r2SCAN run on Zr₂O₃ in #137, (203) facet finished: vacuum work function = 3.4 eV
HSE06 run on FeSi-type RuSi in P213 finished: computed Eg (direct) = 0.84 eV, computed band gap including spin-orbit coupling = 0.65 eV; vs experiment: band gap = 0.31 eV (activated resistivity)
r2SCAN+rVV10 run on BaLaHOF₂ in #166 finished: ρ = 5.27 g/cm3, energy relative to the most stable decomposition products = 32 meV/atom, E_coh = 5.54 eV/atom
r2SCAN run on CsCa₃Nb₈O₁₆ in #13 finished: ρ = 5.51 g/cm3, energy relative to the most stable decomposition products = 16 meV/atom, E_coh = 6.54 eV/atom, density of states at the Fermi energy = 0.08 per eV per atom
PBEsol run on YCoGa in #62 finished: V/N = 17 A^3/atom
r2SCAN, with faces that a learned potential relaxed and DFT didn't run on Li₂CdGeO₄ in #121, face: (0 0 1) finished: formation energy of a 5 nm nanoparticle from MLIP-relaxed slabs (no DFT relaxation) = -1.811 eV/atom
r2SCAN run on NaY₂S₃ in #164, (0001) facet finished: vacuum work function = 1.1 eV
vdW-DF-cx run on VW4MnZn6Al12 in Pm finished: magnetic moment per atom = 0.0 μ_B/atom
a Pourbaix diagram (r2SCAN, with tabulated energies of ions and oxides) run on Mg₁₃Cd₄Al₁₂ in #217, pH: 10 finished: ΔG_pbx (pH 10, −0.8 V) = 1.97 eV/atom, proportion of atoms other than O and H forming aqueous or gaseous species at −0.8 V and pH 10 = 34 %, volume of oxygen-bearing solid decomposition products relative to the original volume at −0.8 V and pH 10 = 1.1
HSE06 run on ilmenite-type NiMnO₃ in #148 finished: computed Eg (direct) = 3.59 eV, ρ = 5.72 g/cm3, energy relative to the most stable decomposition products = -38 meV/atom; vs experiment: NiMnO3 (rhombohedral, R-3): band gap = 2.2 eV (nanostructure, UV-visible absorption)
LDA run on hexagonal InGaO₃ in #194 finished: computed bandgap = 1.7 eV; vs experiment: InGaO3 (β-Ga2O3 type, C2/m): band gap = 3.3 eV (approximate)
r2SCAN run on ScRh3Ge2 in P6mm finished: E_form = -0.7 eV/atom
r2SCAN+rVV10 run on Sc₅Te₄Se₄ in #1 finished: ρ = 4.95 g/cm3, energy relative to the most stable decomposition products = 66 meV/atom, E_coh = 4.82 eV/atom, density of states at the Fermi energy = 0.29 per eV per atom
r2SCAN run on Sc₆(CN₂)₃N₄ in #12 finished: ρ = 3.29 g/cm3, energy relative to the most stable decomposition products = 74 meV/atom, E_coh = 6.34 eV/atom
PBEsol run on KHf₂N₃ in #139 finished: modulus of rigidity (G) = 62 GPa, tensile modulus = 164 GPa
an optimally tuned hybrid (PBE-based) run on InVO₄-V finished: optimally tuned short-range exact-exchange fraction = 17.9 %, spread of the Wannier function used for tuning = 1.21 Å²